Task: estimate the r²SCAN+rVV10 result for K2O in P-3m1.
Answer: V/N 24 A^3/atom
Measurements on K2O (Fm-3m) find a volume of 22.22 Å³/atom (diffraction).